DFT results

| formula | symmetry | system | expt. | theory | result |
|---|---|---|---|---|---|
| ZrSi2O6 | C2 | +1% uniaxial strain along [100] | - | PBE | cell length a 10.08 Å; length of lattice vector b 4.996 Å; length of lattice vector c 5.866 Å; mass per unit volume 2.737 g cm⁻³; mean nearest-neighbour (NN) spacing 1.670 Å; shortest Si–neighbor distance in the first coordination shell 1.630 Å |
| Co3In2Te2 | R-3m | spins ferromagnetic | - | PBEsol | cell length a 5.390 Å; length of lattice vector c 15.19 Å; mass per unit volume 8.625 g cm⁻³; mean nearest-neighbour (NN) spacing 2.540 Å |
| Ni6MoSi6 | P6/mmm | - | - | PBE | cell length a 4.877 Å; length of lattice vector c 7.523 Å; mass per unit volume 6.607 g cm⁻³; mean nearest-neighbour (NN) spacing 2.376 Å |
| ordered Hf0.2Zr0.8O2 | R-3m | at 9 GPa | - | PBE | cell length a 3.571 Å; length of lattice vector c 43.73 Å; mass per unit volume 7.256 g cm⁻³; mean nearest-neighbour (NN) spacing 2.182 Å; shortest Hf–neighbor distance in the first coordination shell 2.162 Å; distance from Hf to its farthest first-shell neighbor 2.180 Å |
| W2Mo2SSe7 | Cm | - | - | PBE+D3(BJ) | cell length a 26.02 Å; length of lattice vector b 3.261 Å; length of lattice vector c 5.647 Å; mass per unit volume 8.123 g cm⁻³; mean nearest-neighbour (NN) spacing 2.498 Å; β (conventional cell) 102.5 deg |
| NbZr2O6 | P-3m1 | +1% biaxial strain in the (11-20) plane | - | PBE | cell length a 3.610 Å; length of lattice vector c 8.886 Å; mass per unit volume 6.213 g cm⁻³; mean nearest-neighbour (NN) spacing 2.186 Å; shortest Zr–neighbor distance in the first coordination shell 2.202 Å; distance from Zr to its farthest first-shell neighbor 2.253 Å |
| rutile (TiO2) | - | -2% uniaxial strain along [001] | unstrained TiO2 (rutile, P42/mnm): a = 4.594 Å, density = 4.17 g/cm³ | PBE | cell length a 4.678 Å; length of lattice vector c 2.908 Å; mass per unit volume 4.167 g cm⁻³; mean nearest-neighbour (NN) spacing 1.945 Å; shortest Ti–neighbor distance in the first coordination shell 1.945 Å; distance from Ti to its farthest first-shell neighbor 2.016 Å |
| In2PtBi2 | C2/c | - | - | PBE | cell length a 12.06 Å; length of lattice vector b 6.565 Å; length of lattice vector c 6.673 Å; mass per unit volume 10.60 g cm⁻³; mean nearest-neighbour (NN) spacing 2.865 Å; β (conventional cell) 90.85 deg |